First-principles data

r2SCAN run on Ca3Rh4Ge13 (Pm-3n) finished: cell volume per atom = 18.4 Å3/atom
r2SCAN run on cubic perovskite lanthanum titanium trioxide finished: cell volume per atom = 12.2 Å3/atom [experiment: volume = 12.05 Å³/atom (diffraction)]
r2SCAN run on Ca2MnIr3 (R-3m) finished: cell volume per atom = 17.8 Å3/atom
HSE06 run on Mg2MnWO6 (R3) finished: cell volume per atom = 10.9 Å3/atom
r2SCAN run on B3MnV (Cmcm) finished: cell volume per atom = 8.0 Å3/atom
r2SCAN run on NbVO4 (Pbcn) finished: cell volume per atom = 10.7 Å3/atom
r2SCAN run on Na2SiTeO6 (R3) finished: cell volume per atom = 11.4 Å3/atom
PBEsol run on B2 ReTi finished: cell volume per atom = 14.7 Å3/atom [experiment: volume = 14.95 Å³/atom (diffraction)]
r2SCAN run on K2O7SrTa2 (I4/mmm) finished: cell volume per atom = 14.4 Å3/atom [experiment: volume = 14.42 Å³/atom (diffraction)]
r2SCAN+U run on BMnO4Pb (Pnma) finished: cell volume per atom = 12.5 Å3/atom [experiment: volume = 12.16 Å³/atom (diffraction)]
HSE06 run on karelianite (vanadium sesquioxide) finished: cell volume per atom = 10.1 Å3/atom [experiment: volume = 9.91 Å³/atom (diffraction)]
r2SCAN run on Ge3Ti4V (I4/mcm) finished: cell volume per atom = 15.4 Å3/atom
r2SCAN+U run on fluorite-type manganese(II) fluoride finished: cell volume per atom = 11.5 Å3/atom [experiment: MnF2 (P42/mnm): volume = 13.11 Å³/atom (diffraction)]
r2SCAN run on BaY2F8 (I222) finished: cell volume per atom = 13.7 Å3/atom
r2SCAN run on FeMn6N2Zn (P4/mmm) finished: cell volume per atom = 12.2 Å3/atom
r2SCAN run on Al16Rh7Ti6 (Fm-3m) finished: cell volume per atom = 15.1 Å3/atom
r2SCAN+rVV10 run on In3SbTe2 (Immm) finished: cell volume per atom = 28.8 Å3/atom
r2SCAN run on YThCo4B4 (P4/mmm) finished: cell volume per atom = 12.2 Å3/atom
r2SCAN run on 6H-BaRuO3 (P63/mmc) finished: cell volume per atom = 13.4 Å3/atom [experiment: BaRuO3 (R-3m): volume = 13.78 Å³/atom (diffraction)]
r2SCAN run on La15Ni8O32 (Cm) finished: cell volume per atom = 13.4 Å3/atom
PBEsol run on Cr3GeN (P-421m) finished: cell volume per atom = 10.8 Å3/atom [experiment: volume = 11.59 Å³/atom (diffraction)]
r2SCAN run on ilmenite-type lithium niobate finished: cell volume per atom = 11.1 Å3/atom [experiment: volume = 11.26 Å³/atom (diffraction)]
r2SCAN run on Li3MoO4 (Pmmn) finished: cell volume per atom = 10.2 Å3/atom
r2SCAN run on AsBeLiO4 (I-4) finished: cell volume per atom = 10.6 Å3/atom